compound & symmetry & case & functional & result & lab value \\
\hline
Cd-La-Sc compound Cd$_{6}$LaSc & P4/mmm, no. 123 & +0.8% biaxial strain in the (001) plane & DFT (PBEsol) & volume per atom 22.3 Å³ per atom & - \\
C$_{4}$H$_{7}$BrINS$_{2}$ & Cc, no. 9 & - & HSE06+D3 & volume per atom 14.6 Å³ per atom & volume = 14.56 Å³/atom (293 K, diffraction) \\
cadmium hafnium fluoride CdHfF$_{6}$ & R$\bar{3}$, no. 148 & - & r2SCAN meta-GGA & formation enthalpy -3.51 eV per atom & - \\
Nb-Mo compound Nb$_{5}$Mo$_{3}$ & P4/mmm, no. 123 & at 10 GPa & DFT (PBEsol) & volume per atom 15.9 Å³ per atom & - \\
Ba$_{3}$PSb & Pmmn, no. 59 & - & TASK & strong-absorption onset (α = 10 μm⁻¹) 2.602 eV; reflectivity R(λ = 589 nm) 24.05 %; refractive index n (λ = 589 nm) 2.922; imaginary part of the refractive index at 589 nm 0.088; refractive index n (λ = 193 nm) 1.534; imaginary part of the refractive index at 193 nm 1.692 & - \\
nickel lithium arsenide NiLiAs & F$\bar{4}$3m, no. 216 & - & DFT (PBEsol) & bulk elastic modulus 96 GPa & - \\
BaZrPd2Sb2 & P-3m1 & +3% biaxial strain in the (0001) plane & r2SCAN meta-GGA & calculated band gap 0.00 eV & - \\
CaGe$_{2}$O$_{5}$ & P$\bar{1}$, no. 2 & at 6 GPa & HSE06 hybrid DFT & calculated band gap 5.02 eV & - \\